EuPdPb in Pnma
functional: PBE+U
maximum site-projected spin moment: 6.750 μ_B

V2Se3Te, atomically thin sheet, -2.4% equibiaxial in-plane strain
functional: GGA-PBE
maximum site-projected spin moment: 0.892 μ_B
strain energy: 10.96 meV/atom
mean in-plane stress (σ_xx + σ_yy)/2 (negative in compression): -2.132 N/m

Sc2RuFeO6 in C2/m
functional: HSE
maximum site-projected spin moment: 4.047 μ_B

Rb2SrV2O7 in I4/mmm
functional: r²SCAN
maximum site-projected spin moment: 0.000 μ_B

NiV2O6 in P-1, uniaxially strained by +1% along [001]
functional: GGA-PBEsol
maximum site-projected spin moment: 1.380 μ_B
strain energy: 0.495 meV/atom
longitudinal stress in uniaxial tension (+) or compression (−): 1.476 GPa

Cr2GeO4F2 in Pnma, on the lattice of V2GeO4F2
functional: GGA-PBEsol
maximum site-projected spin moment: 2.337 μ_B

Ni2GeO4 in Fd-3m
functional: r²SCAN
maximum site-projected spin moment: 1.680 μ_B
observed: ordered moment = 2.2 μB (cubic, for Ni, 4.2 K)

CoTeO2F2 in C2/c
functional: PBE+U
maximum site-projected spin moment: 2.770 μ_B

Ba3MnSb3 in Cmce
functional: GGA-PBE
maximum site-projected spin moment: 3.700 μ_B

Ba2VNbO6 in P4/mmm
functional: r²SCAN
remark: doubtful
maximum site-projected spin moment: 1.378 μ_B

BaMnSb2 in I4/mmm, +1% biaxial strain in the (001) plane
functional: DFT-LDA
maximum site-projected spin moment: 3.596 μ_B
observed: BaMnSb2 (I4/mmm): ordered moment = 3.95 μB (for Mn, at 4 K, by neutron diffraction, on a single crystal)

Sr2TiCoO6 in P4/mmm, uniaxially strained by +3% along [001]
functional: GGA-PBEsol
remark: doubtful: the k-mesh, or the interpolation on it, may be too coarse
maximum site-projected spin moment: 1.292 μ_B

Cu2FeGeSe4 in I-42m, on the lattice of Cu2FeSnSe4
functional: r²SCAN
maximum site-projected spin moment: 3.353 μ_B

HfVO4 in P-4m2
functional: GGA-PBEsol
maximum site-projected spin moment: 1.039 μ_B

SbFeO3 in R3c, +1% (0001) biaxial strain, out-of-plane dimension fixed
functional: LDA+U
maximum site-projected spin moment: 4.222 μ_B

MnSnCl6 in R3, +2% biaxial strain in the (0001) plane
functional: HSE
maximum site-projected spin moment: 4.554 μ_B

Sr2MgReO6 in Fm-3m, at 20 GPa
functional: SCAN
remark: doubtful
maximum site-projected spin moment: 0.000 μ_B

Ba5Fe4CO13 in Pm
functional: r²SCAN
maximum site-projected spin moment: 3.990 μ_B

SrMn4CrO7 in Cmc21
functional: r²SCAN
maximum site-projected spin moment: 4.350 μ_B

MnFeCO4 in Pnma
functional: PBE+U
maximum site-projected spin moment: 4.620 μ_B

rocksalt EuO, uniaxially strained by +1% along [111]
functional: HSE
maximum site-projected spin moment: 6.707 μ_B
observed: unstrained EuO (rock salt, Fm-3m): ordered moment = 6.9 μB (for Eu)

Cr2F5 in C2/c, magnetic ordering: ferromagnetic
functional: r²SCAN
maximum site-projected spin moment: 3.654 μ_B
observed: Cr2F5 (C2/c): ordered moment = 3.59 μB (for Cr, the larger of two sites', assigned to Cr²⁺, at 2 K, by neutron diffraction, on a powder)

EuOsC2 in Cmcm
functional: PBE+U
maximum site-projected spin moment: 6.690 μ_B

CeB6 in Pm-3m, +1% uniaxial strain along [111]
functional: PBEsol+D3(BJ)
maximum site-projected spin moment: 0.528 μ_B
strain energy: 0.561 meV/atom
longitudinal stress in uniaxial tension (+) or compression (−): 1.886 GPa
observed: unstrained CeB6 (CaB6 type, Pm-3m): ordered moment = 0.7 μB (for Ce, 1.3 K)